DFT results

crystal; space group; case; expt.; method; result
trigonal TaNbN; P3m1; -; -; DFT (PBE); "density of states within about 0.2 eV of the Fermi energy 0.385 states/eV per atom; Fermi velocity averaged over the Fermi surface 6.343 10⁵ m/s"
tetragonal Nb2RuCu; I4/mmm; -; -; WC; "density of states within about 0.2 eV of the Fermi energy 0.766 states/eV per atom; Fermi velocity averaged over the Fermi surface 4.533 10⁵ m/s"
orthorhombic TaPd2; Immm; -; -; r2SCAN+rVV10; "density of states within about 0.2 eV of the Fermi energy 0.559 states/eV per atom; Fermi velocity averaged over the Fermi surface 5.423 10⁵ m/s"
WC-type NbN; P-6m2; -2% uniaxial strain along [11-20]; NbN (Fm-3m): plasma energy 7.17 eV (film, 295 K, Drude-Lorentz fit to published optical spectra); DFT (PBEsol); "density of states within about 0.2 eV of the Fermi energy 0.111 states/eV per atom; orientationally averaged unscreened plasma frequency 1.755 eV; bulk resistivity × MFP, directional mean 57.70 10⁻¹⁶ Ω m²; strain energy 7.197 meV/atom; tension-positive uniaxial stress -11.05 GPa"
O1-lithium titanium disulfide; -; -; -; DFT (PBEsol); "density of states within about 0.2 eV of the Fermi energy 0.484 states/eV per atom; Fermi velocity averaged over the Fermi surface 3.925 10⁵ m/s; orientationally averaged unscreened plasma frequency 3.901 eV; in-plane Drude plasma frequency 4.571 eV; ωp ∥ c 1.966 eV; bulk resistivity × MFP, directional mean 14.17 10⁻¹⁶ Ω m²"
tungsten aluminum boride MAB phase; -; -; -; TPSS; density of states within about 0.2 eV of the Fermi energy 0.202 states/eV per atom
TaWN2; Imm2; -; -; WC; "density of states within about 0.2 eV of the Fermi energy 0.338 states/eV per atom; Fermi velocity averaged over the Fermi surface 5.598 10⁵ m/s"
C49 hafnium disilicide; Cmcm; -; -; DFT (r2SCAN); density of states within about 0.2 eV of the Fermi energy 0.212 states/eV per atom
rock-salt zirconium nitride; Fm-3m; under 4 GPa; -; DFT (PBE); "density of states within about 0.2 eV of the Fermi energy 0.329 states/eV per atom; Fermi velocity averaged over the Fermi surface 10.34 10⁵ m/s"
Pt; Fm-3m; +2.4% biaxial strain in the (001) plane, other dimensions held; "unstrained Pt (Fm-3m): plasma energy 5.1 eV, plasma energy 6.6 eV (300 K, infrared Drude fit); unstrained Pt (fcc, Fm-3m): plasma energy 5.15 eV (optical)"; DFT (r2SCAN); "density of states within about 0.2 eV of the Fermi energy 1.850 states/eV per atom; Fermi velocity averaged over the Fermi surface 4.094 10⁵ m/s; orientationally averaged unscreened plasma frequency 8.442 eV; in-plane Drude plasma frequency 8.432 eV; ωp ∥ c 8.463 eV; bulk resistivity × MFP, directional mean 3.788 10⁻¹⁶ Ω m²"
Ti2AlN; P63/mmc; -; -; DFT (PBEsol); density of states within about 0.2 eV of the Fermi energy 0.462 states/eV per atom
Nb2AlC MAX phase; -; -1.5% (10-10) biaxial strain; -; DFT (PBE); density of states within about 0.2 eV of the Fermi energy 0.391 states/eV per atom
tetragonal TiSiN; I-4m2; -; -; r2SCAN+SOC; density of states within about 0.2 eV of the Fermi energy 0.704 states/eV per atom
tetragonal Ta2Co; I4/mcm; -; -; LAK; density of states within about 0.2 eV of the Fermi energy 0.828 states/eV per atom
Pt2Al3; P-3m1; -; -; DFT (r2SCAN); "density of states within about 0.2 eV of the Fermi energy 0.164 states/eV per atom; orientationally averaged unscreened plasma frequency 5.532 eV; in-plane Drude plasma frequency 6.042 eV; ωp ∥ c 4.336 eV; bulk resistivity × MFP, directional mean 17.33 10⁻¹⁶ Ω m²; basal-plane ρλ 14.51 10⁻¹⁶ Ω m²"
B2 cobalt aluminide; Pm-3m; uniaxial strain ∥ [001]: +2%, transverse dimensions constant; -; optB86b-vdW; "density of states within about 0.2 eV of the Fermi energy 0.441 states/eV per atom; orientationally averaged unscreened plasma frequency 3.981 eV; in-plane Drude plasma frequency 3.890 eV; ωp ∥ c 4.158 eV; bulk resistivity × MFP, directional mean 16.62 10⁻¹⁶ Ω m²; basal-plane ρλ 18.43 10⁻¹⁶ Ω m²"
InBSbP; P3m1; -; -; DFT (PBE); "density of states within about 0.2 eV of the Fermi energy 0.354 states/eV per atom; Fermi velocity averaged over the Fermi surface 7.226 10⁵ m/s"
ScSe; P63/mmc; on the lattice of ScTe; -; DFT (r2SCAN); "density of states within about 0.2 eV of the Fermi energy 0.767 states/eV per atom; Fermi velocity averaged over the Fermi surface 3.135 10⁵ m/s; Hill shear modulus 24.22 GPa; Young's modulus (Voigt–Reuss–Hill average) 56.12 GPa; elastic modulus C11 52.23 GPa; elastic modulus C12 -0.86 GPa"
tetragonal titanium hydride (TiH2); I4/mmm; at the lattice parameters of ZrH2; -; DFT (r2SCAN); "density of states within about 0.2 eV of the Fermi energy 0.372 states/eV per atom; Fermi velocity averaged over the Fermi surface 2.530 10⁵ m/s; orientationally averaged unscreened plasma frequency 2.673 eV; in-plane Drude plasma frequency 2.627 eV; ωp ∥ c 2.761 eV; bulk resistivity × MFP, directional mean 21.66 10⁻¹⁶ Ω m²"
LaZn; Pm-3m; -; -; DFT (LDA); "density of states within about 0.2 eV of the Fermi energy 0.974 states/eV per atom; Fermi velocity averaged over the Fermi surface 4.658 10⁵ m/s"
hexagonal Ag2CuIn; P-6m2; -; -; revPBE; "density of states within about 0.2 eV of the Fermi energy 0.270 states/eV per atom; Fermi velocity averaged over the Fermi surface 10.55 10⁵ m/s"
L10 PtZn; -; under 2.5 GPa; -; optB88-vdW; "density of states within about 0.2 eV of the Fermi energy 0.227 states/eV per atom; Fermi velocity averaged over the Fermi surface 11.14 10⁵ m/s"
rutile osmium dioxide; -; +2% (001) biaxial strain; -; DFT (PBEsol); "density of states within about 0.2 eV of the Fermi energy 0.577 states/eV per atom; orientationally averaged unscreened plasma frequency 3.439 eV; in-plane Drude plasma frequency 3.388 eV; ωp ∥ c 3.537 eV; bulk resistivity × MFP, directional mean 13.02 10⁻¹⁶ Ω m²; basal-plane ρλ 13.71 10⁻¹⁶ Ω m²"
rhombohedral TaVC2; R3m; at the lattice parameters of TaSiC2; -; DFT (PBEsol); "density of states within about 0.2 eV of the Fermi energy 0.512 states/eV per atom; Fermi velocity averaged over the Fermi surface 3.569 10⁵ m/s; orientationally averaged unscreened plasma frequency 4.259 eV; in-plane Drude plasma frequency 4.360 eV; ωp ∥ c 4.049 eV; bulk resistivity × MFP, directional mean 11.83 10⁻¹⁶ Ω m²"